Computed values

| crystal | symmetry | functional | result | observed |
|---|---|---|---|---|
| tetragonal cesium hexachloroiridate | I4/mmm, #139 | r2SCAN | V/N 30.6 Å³/atom | - |
| orthorhombic K3Cu2F7 | Immm, #71 | HSE06 | V/N 14.8 Å³/atom | K3Cu2F7 (I4/mmm): volume 14.77 Å³/atom (diffraction) |
| hexagonal TiCo6Ge6 | P6/mmm, #191 | r2SCAN | formation energy -0.14 eV per atom | - |
| tetragonal CdGaAlS4 | I-4, #82 | HSEsol | V/N 22.1 Å³/atom | - |
| BaLu2F8 | C2/m | an estimate of Eu²⁺'s light (r2SCAN+U ΔSCF and a learned potential's force constants, scaled to measurement) | predicted 5d → 4f emission energy Eem of Eu²⁺ 3.67 eV | - |
| RbAgPd2F6 | R32 | r2SCAN | magnetic moment per atom 0.00 Bohr magnetons per atom | - |
| tetragonal RbNaHfF6 | P4/nmm, #129 | PBEsol | density 4.12 g/cm^3 | - |
| monoclinic Sc2CrFeSi2 | P21/m, #11 | r2SCAN | V/N 16.2 Å³/atom | - |
| monoclinic FeSbS3 | Pm, #6 | r2SCAN+rVV10 | formation energy -0.29 eV per atom | - |
| tetragonal VMnNi2Sb2 | P-4m2, #115 | r2SCAN | maximum local magnetic moment 3.96 μ_B; spontaneous magnetization 0.69 T; modulus of the electron spin polarization P(EF) 97 %; lowest energy among non-FM spin configurations, referenced to FM 82 meV per magnetic atom | - |
| trigonal MnBe2C2 | P-3m1, #164 | r2SCAN+rVV10 | density 4.28 g/cm^3; energy relative to the most stable decomposition products 145 meV atom⁻¹; E_coh per atom 5.39 eV per atom; DOS at the Fermi level 0.05 per eV per atom | - |
| rhombohedral K4H2S | R-3m, #166 | r2SCAN+rVV10 | V/N 28.2 Å³/atom | - |